- Co3Si4V (space group #146): DFT (r2SCAN) V/N 11.3 Å3/atom
- O2TeY2 (space group #139), +1.6% biaxial strain in the (110) plane: DFT (PBEsol) V/N 19.1 Å3/atom
- zinc-blende PbTe: DFT (r2SCAN) V/N 48.3 Å3/atom [observed: PbTe (Fm-3m): volume 33.60 Å³/atom (diffraction)]
- SeZn (space group #194): r2SCAN+SOC V/N 19.0 Å3/atom [observed: SeZn (F-43m): volume 22.55 Å³/atom (diffraction)]
- MgGaAlO4 (space group R3m): DFT (PBEsol) V/N 10.2 Å3/atom
- PbSe2Te2Zn3 (space group #35): DFT (r2SCAN) V/N 28.2 Å3/atom
- CaCoRuGe2 (space group I-4m2): r2SCAN+rVV10 V/N 16.9 Å3/atom
- Re4S4SeTe3 (space group #160), -0.5% biaxial strain in the (0001) plane: DFT (r2SCAN) V/N 20.9 Å3/atom
- LiO4ScZn2 (space group #121): hybrid DFT (HSE06) V/N 12.0 Å3/atom
- Nb2GaC MAX phase (space group P63/mmc), +0.75% biaxial strain in the (0001) plane: r2SCAN+D3(BJ)-ATM+SOC V/N 14.4 Å3/atom
- Co4IrTa (space group #216): PET-OMat-S (machine-learned potential) V/N 12.4 Å3/atom
- BaPPd (space group #194): PET-MAD-S 1.6 (machine-learned potential) V/N 24.3 Å3/atom
- Mg3S2Se4Zn3 (space group #8), +2% uniaxial strain along [010]: MACE-MPA-0 (machine-learned potential) V/N 24.4 Å3/atom
- AlGa5N6 (space group #65), +1% biaxial strain in the (001) plane: DFT (PBEsol) V/N 9.3 Å3/atom
- zinc-blende InSb: HISS+SOC V/N 34.3 Å3/atom [observed: volume 33.85 Å³/atom (diffraction)]
- Ba3Sc4O9 (space group R-3): GAM V/N 15.0 Å3/atom
- GeSeSnTe (space group #8): DFT (PBEsol) V/N 26.4 Å3/atom
- BaO (space group #194): HISS V/N 24.5 Å3/atom
- MgZnSSe (space group Pmm2): r2SCAN+D4 V/N 22.5 Å3/atom
- Al2TaC3 (space group P-3m1), +2% biaxial strain in the (10-10) plane: MACE-MPA-0 (machine-learned potential) V/N 10.7 Å3/atom
- N4Nb2RuTi (space group #164): hybrid DFT (HSE06) V/N 10.2 Å3/atom
- PbS4Sn3 (space group #65): DFT (r2SCAN) V/N 25.0 Å3/atom
- Ge2HgTe4Zn (space group #12): DFT (PBEsol) V/N 25.1 Å3/atom
- Zr3CN (space group R-3): DFT (PBEsol) V/N 14.6 Å3/atom